Simulation summary

Fe6PtPd (Fm-3m) was studied in MACE-MPA-0 (machine-learned potential), where its shear modulus (VRH average) equals 44.05 GPa, its aggregate Young's modulus Y (VRH) equals 120.7 GPa, its C11 equals 175.8 GPa, its C12 equals 145.2 GPa, its C44 equals 86.21 GPa and its VRH Poisson's ratio equals 0.370.

Within LDA, In2CuAu2Ni (P3m1, no. 156) is found to have a DOS near EF (about ±0.2 eV) of 0.310 states/eV per atom.

Within SevenNet-0 (machine-learned potential), NbTiO4 (C2/m, no. 12) is found to have an average volume per atom of 13.3 A^3/atom.

Within MACE-MPA-0 (machine-learned potential), Ni2EuLaO6 (P4/mmm, no. 123) is found to have a K0 of 158 GPa.

Sr4CaZn (P4/mmm) was studied in r2SCAN, where its DOS near EF (about ±0.2 eV) equals 1.157 states/eV per atom, its shear modulus (VRH average) equals 8.23 GPa, its aggregate Young's modulus Y (VRH) equals 21.04 GPa, its C11 equals 29.90 GPa, its C12 equals 5.43 GPa and its C13 equals 12.10 GPa.

Mg2GaN (R-3m) was studied in LDA+SOC, where its DOS near EF (about ±0.2 eV) equals 0.267 states/eV per atom and its mean magnitude of the group velocity on the Fermi surface equals 5.858 10⁵ m/s.

Pd3W (Pm-3n, no. 223) was studied in PET-OMat-S (machine-learned potential), where its K0 equals 214 GPa.

Within MACE-MPA-0 (machine-learned potential), Ga3Al4N3As4 (Imm2) (+6.75% shear strain between [010] and [001]) (remark: doubtful: it relaxed to a cell whose proportions differ from the given one's by over 8%) is found to have a strain energy of 10.32 meV/atom and a shearing stress of 2.846 GPa.

Within PBEsol, NiCoAl4 (P3m1) is found to have a spin polarisation in the vicinity of the Fermi level of -8.82 % and a max. atomic spin moment ms of 0.586 Bohr magnetons.

Bi3Zn2Mg2Na (R-3m, no. 166) was studied in r2SCAN, where its average volume per atom equals 28.0 A^3/atom.

Within PET-MAD-S 1.6 (machine-learned potential), Ir2Co3Si5 (C2/m, no. 12) is found to have an average volume per atom of 11.9 A^3/atom.

Within LDA, CuUP2 (I4/mmm, no. 139) is found to have an average volume per atom of 15.4 A^3/atom.

Within PBEsol, PdOsHf2P2 (P-4m2, no. 115) is found to have a softest optical mode frequency at q = 0 (negative if unstable) of 96.09 1/cm.

GaMnTiC (P-6m2, no. 187) was studied in TM, where its net spin moment equals 0.33 Bohr magnetons per atom.

Hg2MgPb3Te6 (Cmmm, no. 65) (P = 8 GPa) was studied in r2SCAN, where its DOS near EF (about ±0.4 eV) equals 0.237 states/eV per atom.

ReUB3 (P6_3/mmc, no. 194) (ε_[11-20] = +1.6%, uniaxial) was studied in optB86b-vdW, where its average volume per atom equals 11.4 A^3/atom. As measured, unstrained ReUB3 (P63/mmc) has a volume of 11.40 Å³/atom (diffraction).